When monoclinic Hf₂Se₃Te in P2₁/m is calculated with PBE+D3(BJ), the V/N is 25.5 A^3/atom.
We ran Stillinger-Weber (force field) on rhombohedral Zn₈Se₇Te in R3m and found that its V/N is 23.6 A^3/atom.
When orthorhombic SnSi₇ in Amm2 is calculated with GFN1-xTB (tight binding), the V/N is 23.0 A^3/atom.
When alpha-Ta2C in P-3m1 (-1% biaxial strain in the (0001) plane) is calculated with GGA-PBE, the V/N is 13.7 A^3/atom. Measurements on unstrained Ta2C (P-3m1) find a volume of 13.77 Å³/atom (293 K, diffraction).
We ran optB88-vdW on rhombohedral LaLiH₂F₂ in R3m and found that its V/N is 12.4 A^3/atom.
We ran GGA-PBE on orthorhombic TiTaSi₄ in Amm2 and found that its V/N is 14.7 A^3/atom.
We ran GGA-PBEsol on rhombohedral In₂PCl in R-3m and found that its V/N is 24.1 A^3/atom.
We ran GGA-PBEsol on rhombohedral Li₄AgInSn₂ in R-3m and found that its V/N is 17.7 A^3/atom.
When Ga2Al3P3As2 in Cm is calculated with GGA-PBE, the V/N is 21.9 A^3/atom.
We ran GGA-PBEsol on hexagonal palladium silicide (Pd₂Si) in P6₃/mmc (at 6 GPa) and found that its V/N is 13.5 A^3/atom. When Pd2Si (P-62m) at ambient pressure is measured, the volume is 13.94 Å³/atom (diffraction).
When orthorhombic GeSnO₃ in Amm2 is calculated with GGA-PBEsol, the V/N is 13.2 A^3/atom.
We ran CHGNet 0.3.0+D3(BJ) (machine-learned potential) on monoclinic Ag₃Cu₅O₄ in Cm (+3% biaxial strain in the (001) plane) and found that its V/N is 14.2 A^3/atom.